Calculated properties

CuGa2Si2As5 [C2] by HSE06 → computed smallest direct gap 1.36 eV, D_calc 4.89 g/cm3, energy relative to competing phases 1 meV/atom
Li2AuI3 [C222] by r2SCAN+rVV10 → computed smallest direct gap 3.07 eV
Ba₂B₃S₆Br [No. 155] by HSE06 → computed smallest direct gap 4.11 eV, D_calc 2.77 g/cm3, energy relative to competing phases 18 meV/atom
ordered BSe₀.₂₅S₀.₇₅ [No. 166] by HSE06 → computed smallest direct gap 2.99 eV
BiSrO₂Cl [No. 107] by HSE06 → computed smallest direct gap 3.57 eV, D_calc 5.90 g/cm3, energy relative to competing phases 46 meV/atom; vs lab value: BiSrO2Cl (Cmcm): band gap 3.5 eV (powder)
aluminium phosphate [No. 9] by r2SCAN+rVV10 → computed smallest direct gap 6.33 eV
Bi₃La₂Te₃I₉ [No. 157] by HSE06+D3 → computed smallest direct gap 2.03 eV, D_calc 6.04 g/cm3, energy relative to competing phases 63 meV/atom
BiKO₂ [No. 15] by HSE06 → computed smallest direct gap 2.61 eV
AlBiCa₂O₆ [No. 148] by HSE06 → computed smallest direct gap 3.44 eV, D_calc 5.84 g/cm3, energy relative to competing phases 55 meV/atom
Rb₂At₆IBr [No. 1] by HSE06 → computed smallest direct gap 2.20 eV
SnBr2 [Pnma] by HSE06 → computed smallest direct gap 3.12 eV; vs lab value: band gap 3.4 eV (powder, 300 K, diffuse reflectance)
RbSbB₂O₆ [No. 9] by r2SCAN → computed smallest direct gap 3.99 eV
CuScTeSe [P21/m] by HSE06 → computed smallest direct gap 0.87 eV, D_calc 5.27 g/cm3
tin(II) iodide [No. 62] by HSE06 → computed smallest direct gap 2.28 eV; vs lab value: SnI2 (layered 2H-PbI2 type (1T) monolayer, P-3m1): band gap 2.9 eV (monolayer, film, scanning tunnelling spectroscopy)
Ca₃AsCl₃ [No. 221] by HSE06 → computed smallest direct gap 2.76 eV
GaInAg₂S₄ [No. 82] by HSE06 → computed smallest direct gap 1.83 eV
HgCsF [No. 129] by HSE06 → computed smallest direct gap 3.44 eV, D_calc 5.21 g/cm3, energy relative to competing phases 112 meV/atom
beta-bismuth niobate by r2SCAN → computed smallest direct gap 3.06 eV; vs lab value: optical gap 3.36 eV (at an unstated temperature, by diffuse reflectance, on a polycrystal)
MoHgBa₂O₆ [No. 225] by HSE06 → computed smallest direct gap 3.56 eV, D_calc 7.42 g/cm3, energy relative to competing phases 146 meV/atom
KNa2TaS4 [P-421c] by HSE06 → computed smallest direct gap 3.35 eV
hydrocyanic acid [No. 44] by HSE06 → computed smallest direct gap 8.58 eV
δ-zinc chloride by r2SCAN → computed smallest direct gap 4.72 eV
Cs₃H₃S₂ [No. 5] by HSE06 → computed smallest direct gap 4.24 eV
RhKTe₂ [No. 166] by HSE06 → computed smallest direct gap 1.36 eV
NaAg2CoF6 [Fm-3m] by r2SCAN+U → computed smallest direct gap 3.21 eV
GaSbO4 [Pnc2] by HSE06 → computed smallest direct gap 3.22 eV
AgBaP [No. 194] by HSE06 → computed smallest direct gap 1.10 eV
sodium oxide [No. 225] by HSE06 → computed smallest direct gap 3.38 eV
In₂CaAs₂ [No. 194] by HSE06 → computed smallest direct gap 0.56 eV
yttrium chloride [No. 167] by HSE06 → computed smallest direct gap 6.07 eV
cubic double perovskite lead magnesium tungstate by HSE06 → computed smallest direct gap 3.83 eV
CrInCu₂S₄ [No. 6] by r2SCAN → computed smallest direct gap 0.91 eV